InGa2TeSe2 (P1), neutral In vacancy (next to 1 Ga and 3 Se), 36-atom cell | HSE06+D3(BJ) | theoretical widest DOS gap near the Fermi level E_F 1.026 eV | theoretical ε(lowest unoccupied) − ε(highest occupied) 0.000 eV
cinnabar-type CdTe, molybdenum-for-cadmium substitution, 1 in 12 | r2SCANh (remark: doubtful) | theoretical widest DOS gap near the Fermi level E_F 0.455 eV [measured: undoped CdTe (zinc blende, F-43m): band gap = 1.47 eV (298 K)]
NaLaTi2O6 (Pmn21), neutral O vacancy (site 2 of 4), 40-atom cell | hybrid DFT (HSE06) | theoretical widest DOS gap near the Fermi level E_F 2.807 eV | theoretical ε(lowest unoccupied) − ε(highest occupied) 0.000 eV | largest atomic spin magnetic moment 0.148 μB
GaS (R-3m, no. 166) | r2SCANh | theoretical widest DOS gap near the Fermi level E_F 2.499 eV | theoretical ε(lowest unoccupied) − ε(highest occupied) 2.499 eV [measured: GaS (3-layer polytype, R-3m): band gap = 2.55 eV (film, room-temperature photoluminescence)]
Ba2BiTaO6 (R-3, no. 148), iridium-for-tantalum substitution, 1 in 4 | MN15 (remark: doubtful) | theoretical widest DOS gap near the Fermi level E_F 2.908 eV [measured: Ba2BiTaO6 (R-3): band gap = 3.2 eV (film, 40 nm, optical absorption)]
Y3Sc2InN6 (P2/m), C substituting for N (next to 2 Sc and 4 Y), 1 in 12 | hybrid DFT (HSE06) | theoretical widest DOS gap near the Fermi level E_F 0.693 eV | theoretical ε(lowest unoccupied) − ε(highest occupied) 0.000 eV
InAlAsSb (R3m, no. 160) | r2SCAN50 | theoretical widest DOS gap near the Fermi level E_F 2.318 eV | theoretical ε(lowest unoccupied) − ε(highest occupied) 2.318 eV
Sc6TeO12 (R-3, no. 148) | TPSSh | theoretical widest DOS gap near the Fermi level E_F 4.904 eV | theoretical ε(lowest unoccupied) − ε(highest occupied) 4.904 eV
ScAuO3 (Cmmm, no. 65), neutral lithium interstitial defect, 30-atom cell | r2SCAN+rVV10 | theoretical widest DOS gap near the Fermi level E_F 0.806 eV | theoretical ε(lowest unoccupied) − ε(highest occupied) 0.806 eV
MgPbSe2 (C2/m, no. 12), bromine-for-selenium substitution (next to 3 Mg and 3 Pb), 1 in 16 | DFT (r2SCAN) | theoretical widest DOS gap near the Fermi level E_F 1.015 eV | theoretical ε(lowest unoccupied) − ε(highest occupied) 0.000 eV
BeP2 (C2/c), In substituting for P (site 2 of 5), 1 in 32 | DD-RSH-CAM | theoretical widest DOS gap near the Fermi level E_F 0.742 eV | theoretical ε(lowest unoccupied) − ε(highest occupied) 0.742 eV
ScAl5N6 (P31m, no. 157), neutral aluminum-site vacancy (site 2 of 2), 36-atom cell | hybrid DFT (HSE06) | theoretical widest DOS gap near the Fermi level E_F 2.763 eV | theoretical ε(lowest unoccupied) − ε(highest occupied) 1.395 eV | total spin magnetic moment of the cell 3 μB | largest atomic spin magnetic moment 0.594 μB